B3LYP predicts that C₅H₁₂Cl₂N₂Pd (No. 19) (at 3 GPa) has a calculated band gap Eg of 4.00 eV.

PBE0 predicts that In₃GaSe₃S (No. 160) has a calculated band gap Eg of 1.83 eV.

r2SCAN meta-GGA gives AgLi₂AcBi₂ (No. 164) (on the lattice of NaLi2AcBi2) a calculated band gap Eg of 0.46 eV.

MS1 gives Ca5MgTe5S (Cm) (+0.75% biaxial strain in the (100) plane) a calculated band gap Eg of 2.09 eV.

revM06 predicts that NpCl₃ (No. 176) has a calculated band gap Eg of 5.27 eV.

HSE06 hybrid DFT gives 1T-TaTe₂ (No. 164) a calculated band gap Eg of 0.00 eV. In experiments on TaTe2 (C2/m), the band gap is 0 eV (metallic, no gap).

HSE06+D3(BJ) gives C₂Cl₁₆Si₆ (No. 2) (at 3 GPa) a calculated band gap Eg of 5.72 eV.

HSE06 hybrid DFT gives Mn2Fe5Co (P4mm) a calculated band gap Eg of 0.00 eV.

HSE06 hybrid DFT gives Zr₂PdAu₃Al₂ (No. 156) a calculated band gap Eg of 0.00 eV.

HISS predicts that WCr₂PtC (No. 123) (+1% biaxial strain in the (001) plane, other dimensions held) has a calculated band gap Eg of 0.00 eV.

HSE06 hybrid DFT predicts that BaCaPb₄ (No. 62) (+4.5% biaxial strain in the (010) plane, other dimensions held) has a calculated band gap Eg of 0.00 eV.

DFT-LDA predicts that La8Sc2Sb2SeS3 (C2/m) has a calculated band gap Eg of 0.00 eV.

HISS gives PrRuSi (No. 129) a calculated band gap Eg of 0.00 eV.

HSE06+D3(BJ) predicts that TiMoS₂Te₂ (No. 156) has a calculated band gap Eg of 0.30 eV.

PBEsol+DMFT predicts that Mn₂Co₅Pt (No. 99) (+2% biaxial strain in the (110) plane) has a calculated band gap Eg of 0.00 eV.

HSE06 hybrid DFT gives Mg2SnO4 (C2/m) (-0.75% uniaxial strain along [100]) a calculated band gap Eg of 4.14 eV.

SOGGA gives HfW₂TaC₄ (No. 12) (on the lattice of TiW2TaC4) a calculated band gap Eg of 0.00 eV.

r2SCAN meta-GGA gives SnGeSi4C4 (Cm) (-3.6% biaxial strain in the (010) plane, other dimensions held) a calculated band gap Eg of 0.00 eV.

r2SCAN meta-GGA predicts that TaTiW₄ (No. 12) has a calculated band gap Eg of 0.00 eV.

HSE06 hybrid DFT gives Ca₃ZnO₄ (No. 38) a calculated band gap Eg of 3.82 eV.

HSE06 hybrid DFT gives CaMgZn2Al2 (P-3m1) a calculated band gap Eg of 0.00 eV.

r2SCAN meta-GGA gives TlPbI₂Br (No. 47) a calculated band gap Eg of 1.30 eV.

HSE06 hybrid DFT gives Nb₆Pd₃Au (No. 38) a calculated band gap Eg of 0.00 eV.

vdW-DF3-opt1 gives MgIn₂GeN₄ (No. 25) (on the lattice of MgIn2SnN4) a calculated band gap Eg of 0.00 eV.

HSE06 hybrid DFT gives PbGe₂H₆ (No. 12) a calculated band gap Eg of 0.45 eV.

DD-r2SCANH gives rock-salt TlCl (No. 225) (-1% biaxial strain in the (110) plane) a calculated band gap Eg of 3.53 eV. As measured, unstrained TlCl (Pm-3m) has a band gap of 3.2 eV (single crystal, luminescence excitation spectra).

HISS predicts that Na₄TeO₅ (No. 79) has a calculated band gap Eg of 4.46 eV.

M08-SO predicts that K₆GaBAs₄ (No. 5) has a calculated band gap Eg of 2.69 eV.

r2SCAN+rVV10 predicts that C₁₂O₁₂Ru₄S₄ (No. 217) (at 1.5 GPa) has a calculated band gap Eg of 2.73 eV.

OFR2 gives Mo₃MnSe₈ (No. 166) a calculated band gap Eg of 0.00 eV.

r2SCAN+D3(BJ) gives C₂₀H₂₀AsF₆O₄S₁₂ (No. 2) (at 1 GPa) a calculated band gap Eg of 0.00 eV.

HSE06+D3(BJ) predicts that HfVPt₂Se₈ (No. 10) (no spin) has a calculated band gap Eg of 0.00 eV.